DFT results

SnSiC2 in P3m1; DFT (PBEsol); mean electron effective mass: 0.33 m_e
magnesite (MgCO3) in R-3c; revPBE; calculated smallest direct gap: 5.695 eV
AuMnSi in F-43m; DFT (r2SCAN); lowest optical phonon at the zone centre (negative if imaginary): 197.9 cm⁻¹
RuCo3Si4 in R3, uniaxially strained by +1% along [1-100]; revPBE; density of states within about 0.2 eV of the Fermi level: 0.576 states/eV per atom; spin polarisation near the Fermi level: -47.66 %; largest spin moment on one atom: 0.278 μB
Si3C2Ge in P3m1, at 1 GPa; GFN1-xTB (tight binding); volume: 15 Å³/atom
AlB5N6 in P-62m, +1.5% biaxial strain in the (0001) plane; PBE+D3(BJ); energy relative to the unstrained cell: 12.04 meV/atom; mean in-plane stress, positive in tension: 14.12 GPa
Mg2CdZnS4 in P4/mmm; SevenNet-l3i5 (machine-learned potential); shear modulus (Hill average): 34.81 GPa; Young's modulus (Hill average): 90.47 GPa; elastic constant C11: 113.7 GPa; elastic constant C12: 56.83 GPa; elastic constant C13: 55.36 GPa; elastic constant C33: 114.5 GPa
ZrTi2N2O in I4mm; DFT (PBEsol); density: 6.197 g/cm³; mean distance to the nearest neighbour: 2.103 Å; lattice constant a: 3.092 Å; lattice constant c: 12.95 Å; mean distance from the Zr site to its 6 nearest neighbours: 2.199 Å
NiCrO4 in Cmcm, uniaxially strained by +0.5% along [100]; DFT (PBEsol); net magnetic moment: 0.3 μB/atom
CoAuIn2 in Cmmm, (100) plane strained biaxially by +3%, remaining dimensions unchanged; DFT (PBE) (remark: doubtful); largest spin moment on one atom: 1.448 μB
W2MoN3 in P-6m2; DFT (PBE); density of states within about 0.2 eV of the Fermi level: 0.550 states/eV per atom; Drude plasma energy (mean over directions): 6.715 eV; Drude plasma energy (in the basal plane): 6.840 eV; Drude plasma energy (along c): 6.459 eV; resistivity times mean free path, ρλ (mean over directions): 6.495 10⁻¹⁶ Ω m²; resistivity times mean free path, ρλ (in the basal plane): 6.192 10⁻¹⁶ Ω m²
Mg2GaVP4 in I-4, biaxial ε∥ = -1%, (100) plane; hybrid DFT (HSE06); calculated smallest direct gap: 1.318 eV
Ga3AlO6 in Cm, uniaxially strained by -1.6% along [010]; PET-MAD-S 1.6+D3(BJ) (machine-learned potential); energy relative to the unstrained cell: 2.509 meV/atom; uniaxial stress, positive in tension: -5.030 GPa
B2S2Te in I41md, -3.6% uniaxial strain along [110], other dimensions held; PET-MAD-S 1.6 (machine-learned potential); energy relative to the unstrained cell: 10.89 meV/atom; uniaxial stress, positive in tension: -6.006 GPa
AgTe in F-43m; DFT-LDA; volume: 29 Å³/atom; vs measured: AgTe (Pnma): volume 25.74 Å³/atom (diffraction)
Ta8CN7 in Pm, +1.5% uniaxial strain along [100]; DFT (r2SCAN); density of states within about 0.4 eV of the Fermi level: 0.237 states/eV per atom; energy relative to the unstrained cell: 2.444 meV/atom; uniaxial stress, positive in tension: 4.064 GPa